Calculated properties

[PET-MAD-S 1.6 (machine-learned potential)] ordered Ge0.375Si0.625 [Fmm2]: V/N = 21.1 Å^3/atom
[SevenNet-l3i5 (machine-learned potential)] Cr6GaP [Pm-3]: bulk modulus B = 269 GPa
[r2SCAN] Fe2CrCSn [P4/mmm], +1% biaxial strain in the (001) plane (remark: doubtful): V/N = 12.6 Å^3/atom
[PBEsol] Hf2Ti2N [Cmmm]: V/N = 16.2 Å^3/atom
[AM05] Hf3Fe [Pm-3n] (remark: not the ground state): heat of formation = 0.13 eV atom⁻¹
[LDA] RuRh2Ga3 [P4/mmm]: density of states N(E) averaged over approximately EF ± 0.2 eV = 0.310 states/eV per atom
[r2SCAN+D3(BJ)-ATM] MgRuGa [Amm2]: heat of formation = -0.27 eV atom⁻¹
[PET-OMAD-S (machine-learned potential)] WPt4 [I4/m], +2.4% biaxial strain in the (110) plane: strain energy = 18.91 meV/atom, average in-plane normal stress (+ tensile, − compressive) = 8.305 GPa
[MACE-MPA-0 (machine-learned potential)] Cr2GeN [P6_3/mmc]: heat of formation = -0.30 eV atom⁻¹
[MVS] Sn2MgO3 [Pmn2_1]: electron band mass = 0.40 m0
[HSE06] Nb2MoO8 [Cmm2], at 7.5 GPa: computed Eg^dir = 2.970 eV, mh* (harmonic average over directions) = 2.109 m0
[r2SCAN] CoRuZrSi2 [F222]: V/N = 14.4 Å^3/atom
[HSE06] InMnGaCl6 [P312], spins alternating (10-11) planes: computed band gap Eg = 2.97 eV
[vdW-DF-cx] TaSn2 [Fddd]: computed band gap Eg = 0.00 eV
[LDA] Ru7Co3 [P-6m2] (remark: doubtful): net spin moment = 0.26 μB/atom
[MS-PBEl] Cd3SbBr3 [Pm]: heat of formation = -0.57 eV atom⁻¹
[r2SCAN] ZrTiTa2N4 [Pmm2]: maximum first-shell bond length around titanium = 2.248 Å
[vdW-DF-cx] KCdCO3H [P-6m2]: electron band mass = 0.34 m0
[HSE06] ordered Sn0.25Si0.75O2 [Cmmm]: computed band gap Eg = 5.36 eV
[PBEsol] TaMoCo4Al2 [P4/mmm], +0.75% biaxial strain in the (001) plane: density of states N(E) averaged over approximately EF ± 0.2 eV = 0.767 states/eV per atom, spin polarization ratio near the Fermi energy = -19.76 %, highest spin magnetic moment among all atomic sites = 1.012 Bohr magnetons, strain energy = 1.046 meV/atom, average in-plane normal stress (+ tensile, − compressive) = 1.887 GPa
[vdW-DF2] Bi2O2Se [I4/mmm]: V/N = 20.8 Å^3/atom [experimental value: volume 18.49 Å³/atom (diffraction)]
[rev-vdW-DF2] In2HfBr5I [I4mm]: heat of formation = -1.29 eV atom⁻¹
[MACE-MPA-0 (machine-learned potential)] Fe5Co2Sn [I4/mmm] (remark: doubtful: it relaxed to a cell whose proportions differ from the given one's by over 8%): heat of formation = 0.06 eV atom⁻¹
[PBEsol] SrLaAgSTe2 [Cmcm]: heat of formation = -1.40 eV atom⁻¹